Calculated properties

* sphalerite zinc(II) selenide, -3% (001) biaxial strain: mBJ calculated minimum direct band gap 2.642 eV [lab value: ZnSe (F-43m): band gap = 2.7 eV (p-type)]
* tetragonal ZnPbO2 (space group P4mm), +2% uniaxial deformation along [100]: SCAN calculated minimum direct band gap 2.278 eV
* low quartz (silicon dioxide), +0.75% uniaxial deformation along [0001]: DFT-r2SCAN calculated minimum direct band gap 6.652 eV [lab value: unstrained SiO2 (P42/mnm): optical gap = 8.75 eV (single crystal, 290 K, optical absorption threshold)]
* ZnCd2Hg3S3Te3 (space group Cm), -0.5% biaxial strain in the (001) plane: PBE0 calculated minimum direct band gap 0.791 eV
* tetragonal NaAgO (space group I4/mmm): HSE06@PBE calculated minimum direct band gap 2.511 eV
* tetragonal Rb2CaH2Cl2 (space group P4/mmm): HSE06@PBE calculated minimum direct band gap 4.980 eV
* InAl7P8 (space group R3m): DFT-r2SCAN calculated minimum direct band gap 2.485 eV
* orthorhombic Pb2SnTiO6 (space group Amm2): HSEsol calculated minimum direct band gap 3.128 eV
* cubic Sr2AlSbO6 (space group Fm-3m): DFT (LDA) calculated minimum direct band gap 1.766 eV
* CsAu3Se2 (space group P-3m1), -0.75% biaxial strain in the (10-10) plane: GW (G₀W₀@PBE) calculated minimum direct band gap 2.324 eV
* rhombohedral yttrium orthoaluminate (YAlO3) (space group R-3c): DFT-PBEsol calculated minimum direct band gap 5.082 eV
* monoclinic ordered W0.5Mo0.5S0.25Se1.75 (space group Pm), +3% (001) biaxial strain: PBE+D3(BJ) calculated minimum direct band gap 1.098 eV